[r2SCAN+rVV10] InSiI5 in C2/c, monoclinic: mean atomic volume = 42 Å3/atom
[r2SCAN+D4] LiBrO4·3H2O in P6_3mc, hexagonal: mean atomic volume = 9 Å3/atom; vs experimental value: volume = 9.84 Å³/atom (296 K, diffraction)
[r2SCAN+rVV10] GaSeBr in P3m1, trigonal: mean atomic volume = 27 Å3/atom
[r2SCAN+rVV10] CuFeVO5 in C2/c, monoclinic: mean atomic volume = 12 Å3/atom
[r2SCAN+U] Li4Fe3GaO8 in R-3m, rhombohedral: mean atomic volume = 9 Å3/atom
[r2SCAN] La2PtAu in Amm2, orthorhombic: mean atomic volume = 26 Å3/atom
[r2SCAN+rVV10] SbSeBr (antimony selenobromide) in Pnma, orthorhombic: mean atomic volume = 29 Å3/atom
[PBE] GaCrO3 in R3c: mean atomic volume = 10 Å3/atom